Simulation summary

Compound & Space group & System & Functional & Remark & Result & expt. \\
\hline
FeCo$_2$Si$_6$ & P$\bar{3}$m1 & - & DFT-LDA & - & density of electronic states g(E) within roughly 0.2 eV on either side of the Fermi level 0.504 states/eV per atom & - \\
Fe$_5$ZnO$_8$ & F$\bar{4}$3m & +1% uniaxial strain along [111] & DFT (PBEsol) & not the ground state & length of lattice vector a 8.076 angstrom; mass per unit volume 5.960 g/cm^3; average nearest-neighbor distance ⟨d$_{NN}$⟩ 1.914 angstrom; min. O–1NN distance 1.901 angstrom; longest center-to-vertex distance in the O coordination polyhedron 1.943 angstrom; average transverse strain -0.430 % & - \\
manganese nickel nitride (Mn$_3$NiN) & P4/mmm & -0.5% uniaxial strain along [110] & DFT (PBE) & - & net magnetization 0.93 Bohr magnetons per atom & - \\
BaSrAl$_7$Ge & P4mm & - & PET-OMat-S (machine-learned potential) & - & wavenumber of the lowest-lying optical phonon at the Brillouin zone centre (negative if imaginary) 41.97 cm^-1 & - \\
LGSe (LiGaSe$_2$) & Ama2 & - & PET-OMat-S+D3(BJ) (machine-learned potential) & - & volume per atom 22.7 Å³ per atom & LiGaSe2 (Pna21): volume 22.98 Å³/atom (diffraction) \\
K$_3$Cl$_2$I & P$\bar{6}$m2 & at 8 GPa & DFT-LDA & - & volume per atom 25.3 Å³ per atom & - \\
InGaSe$_2$ & R3m & at 6 GPa & r²SCAN+D3(BJ) & - & volume per atom 23.5 Å³ per atom & - \\
In$_3$GaTe$_4$ & P3m1 & - & DFT-LDA & doubtful: the gap is so narrow that the bands may be crossed or inverted & calculated min. direct gap 0.069 eV & - \\
SnGeSi$_2$O$_8$ & Pmmm & - & rigid-ion Morse (force field) & - & bulk elastic modulus 278 GPa & - \\
VW$_2$NbS$_8$ & P3m1 & +0.75% biaxial strain in the (0001) plane & PBE+D3(BJ) & - & volume per atom 17.7 Å³ per atom & - \\
CaMgOS & R3m & at 7.5 GPa & DFT (PBEsol) & - & volume per atom 14.4 Å³ per atom & - \\
Cd$_6$SnSe$_7$ & I4/mmm & - & DFT (PBE) & - & heat of formation -0.48 eV atom⁻¹ & - \\
HfNbC2 & P-6m2 & - & MACE-MPA-0 (machine-learned potential) & - & bulk elastic modulus 230 GPa & - \\
La$_2$TiBiO$_6$ & P4/mmm & - & SevenNet-0 (machine-learned potential) & without LO-TO splitting & highest phonon wavenumber at q = 0 (without LO–TO splitting) 700 cm^-1 & - \\
hydrogen sulphide (H$_2$S) & P4$_2$nm & - & rSCAN & - & CBM effective mass 0.37 m_e & - \\
Ir$_2$GeSi & Pmn2$_1$ & - & RPBE & - & density of electronic states g(E) within roughly 0.2 eV on either side of the Fermi level 0.546 states/eV per atom & - \\
rock-salt NbC & Fm-3m & on the lattice of NbN & DFT (PBE) & - & bulk elastic modulus 362 GPa & unstrained NbC (Fm-3m): bulk modulus 300 GPa (room-temperature experiment of Brown et al. 1966) \\
AgCuZn$_2$ & P4/mmm & +4.5% uniaxial strain along [110], other dimensions held & WC & - & density of electronic states g(E) within roughly 0.2 eV on either side of the Fermi level 0.262 states/eV per atom; average Fermi velocity 11.89 10⁵ m/s & - \\
lanthanum tantalate (LaTaO$_4$) & P$\bar{4}$m2 & - & DFT (PBE) & - & volume per atom 12.8 Å³ per atom & LaTaO4 (Cmc21): volume 13.70 Å³/atom (diffraction) \\
CuInO2 & P4mm & at 6 GPa & DFT (PBEsol) & - & volume per atom 11.2 Å³ per atom & CuInO2 (R-3m) at ambient pressure: volume 13.60 Å³/atom (diffraction) \\
CdI2-type hafnium diselenide & - & - & HSE06 hybrid DFT & - & calculated band gap 0.91 eV & band gap 1.1 eV \\
Sn2Ge3SiN8 & C2/m & -0.8% uniaxial strain along [100] & AM05 & - & calculated min. direct gap 0.875 eV & - \\
Sc$_3$InAlN$_5$ & Cm & +3.6% biaxial strain in the (100) plane & r2SCAN meta-GGA & - & hole effective mass m$_h$* harmonically averaged over directions 0.588 m_e; average in-plane stress (tensile positive) 13.59 GPa & - \\
TaMo & R-3m & - & DFT (PBE) & - & density of electronic states g(E) within roughly 0.2 eV on either side of the Fermi level 0.924 states/eV per atom; average Fermi velocity 5.776 10⁵ m/s & - \\